DFT results

AlBAs2 (R3m, rhombohedral), -2% biaxial strain in the (0001) plane / DFT (LDA) (remark: doubtful: the gap is so narrow that the bands may be crossed or inverted) / calculated smallest direct gap: 0.907 eV
Ta3Pb (P4/mmm, tetragonal) / DFT-HSE06 / lowest optical phonon at the zone centre (negative if imaginary): 111.5 cm⁻¹
Cs2NaRhF6 (Fm-3m, cubic), +3% biaxial strain in the (001) plane / r2SCAN50 / calculated band gap: 8.8 eV
ZrPd2Au (I4/mmm, tetragonal), at 10 GPa / HISS+SOC / calculated band gap: 0.0 eV
ScSe (P-6m2, hexagonal) / DFT-PBEsol / volume: 20 Å³/atom [lab value: ScSe (Fm-3m): volume 20.09 Å³/atom (diffraction)]
In4AlPSb4 (I-4m2, tetragonal) / DFT-PBEsol / lowest optical phonon at the zone centre (negative if imaginary): 34.08 cm⁻¹ / mean lattice thermal conductivity at 300 K: 9.076 W/(m K) / lattice thermal conductivity across the c axis at 300 K: 10.44 W/(m K) / mean lattice thermal conductivity at 300 K with a single isotope of each element: 9.118 W/(m K)
Ag2CdSnS4 (Pm, monoclinic), +4.5% uniaxial strain along [100] / DFT-PBEsol / volume: 24 Å³/atom
RuIn3 (P42/mnm), +1.2% biaxial strain in the (110) plane / PET-OMat-S (machine-learned potential) / volume: 23 Å³/atom
CaOF (C2/m, monoclinic) / r2SCAN+D3(BJ) / volume: 13 Å³/atom
Mg5InSi (P4/mmm, tetragonal) / SevenNet-0 (machine-learned potential) / formation energy: 0.0 eV/atom
ZrTaSi (P4/nmm, tetragonal) / DFT-r2SCAN / lattice constant a: 3.827 Å / lattice constant c: 7.436 Å / density: 9.156 g/cm³ / mean distance to the nearest neighbour: 2.744 Å / shortest distance from Ta to another atom: 2.706 Å
Al7As4Sb3 (R3m, rhombohedral) / DFT-r2SCAN / volume: 26 Å³/atom
Al8PAs3Sb4 (R3m, rhombohedral) / DFT-PBEsol / bulk modulus: 62 GPa
LiCaAs (P63/mmc) / DFT-PBEsol (remark: without LO-TO splitting) / highest zone-center phonon: 438 cm-1
MgCdGe2As4 (I-4, tetragonal) / SCAN / formation energy: -0.2 eV/atom
Sr3Lu2Ag2O5Se2 (I4/mmm, tetragonal) / DFT-r2SCAN (remark: without LO-TO splitting) / highest zone-center phonon: 717 cm-1